{"compound": "NiAu", "space_group": "C2/m", "system": "-3% biaxial strain in the (100) plane", "method": "EAM (force field)", "volume [A^3/atom]": 13.5}
{"compound": "GeSSe", "system": "2D slab, in the SnSSe lattice", "method": "DFT (PBE)", "ionization potential [eV]": 6.37}
{"compound": "MnVBi2Br2", "space_group": "Pm", "method": "DFT (PBEsol)", "remark": "not the ground state", "calculated density [g/cm³]": 7.523, "mean distance to the closest neighbouring atom [Å]": 2.626, "unit-cell edge length a [Å]": 6.250, "unit cell dimension b [Å]": 3.480, "lattice constant c [Å]": 6.943, "lattice angle β of the conventional cell [degrees]": 92.06}
{"compound": "VAl", "space_group": "P4/mmm, No. 123", "method": "DFT (r2SCAN)", "volume [A^3/atom]": 14.2}
{"compound": "ScAuGe", "space_group": "P6₃mc, No. 186", "system": "+3% (112̄0) biaxial strain, out-of-plane dimension fixed", "method": "PBEsol+SOC", "remark": "doubtful: the average over energy may be far from the value at the Fermi level itself, and can even change the other way", "electronic DOS in a window of about ±0.2 eV centered on the Fermi energy [states/eV per atom]": 0.358}
{"compound": "In2Ga3AlN6", "space_group": "Pm", "method": "DFT (PBE)", "theoretical band-gap energy [eV]": 0.60}
{"compound": "ordered Mg₀.₅Zn₀.₅SiO₃", "space_group": "R3, No. 146", "system": "under uniaxial strain of -2.4% in the [112̄0] direction", "method": "rigid-ion Morse (force field)", "volume [A^3/atom]": 9.1}
{"compound": "In3GaAlP5", "space_group": "Imm2", "system": "+3.6% shear strain between [100] and [010]", "method": "AM05", "hole effective mass (harmonic mean over directions) [m₀]": 0.200}
{"compound": "RbKPtI₆", "space_group": "F4̄3m, No. 216", "system": "under uniaxial strain of -0.75% in the [111] direction", "method": "MACE-MPA-0 (machine-learned potential)", "volume [A^3/atom]": 42.1}
{"compound": "LaYAl2O6", "space_group": "P4/mmm", "method": "DFT-LDA", "hole effective mass (harmonic mean over directions) [m₀]": 0.802}
{"compound": "Al5InGa2P2As6", "space_group": "Pm", "method": "RPBE", "remark": "doubtful", "electron effective mass [m₀]": 0.35}
{"compound": "ZrSnS₃Te", "space_group": "P3m1, No. 156", "system": "-1.5% (0001) biaxial strain, out-of-plane dimension fixed", "method": "PBE+D3(BJ)", "electronic DOS in a window of about ±0.4 eV centered on the Fermi energy [states/eV per atom]": 0.260, "strain energy per atom [meV per atom]": 4.253, "mean in-plane stress σ∥ (positive = tensile) [GPa]": -1.806}
{"compound": "ordered SnS₁.₅Se₀.₅", "space_group": "P3m1, No. 156", "system": "+1% (0001) biaxial strain", "method": "GW (G0W0@LDA)", "theoretical direct gap Eg,dir [eV]": 1.388}
{"compound": "3R-LiTiS2", "space_group": "R-3m", "method": "optB88-vdW", "volume [A^3/atom]": 16.1, "lab value": "LiTiS2 (P-3m1): volume = 16.03 Å³/atom (diffraction)"}
{"compound": "Ni₃Pb₂S₂", "space_group": "R3̄m, No. 166", "system": "+1.5% (0001) biaxial strain", "method": "DFT-LDA", "strain energy per atom [meV per atom]": 3.352, "mean in-plane stress σ∥ (positive = tensile) [GPa]": 1.949}
{"compound": "BePbF4", "space_group": "Pnma", "method": "rev-vdW-DF2", "enthalpy of formation [eV atom⁻¹]": -2.92}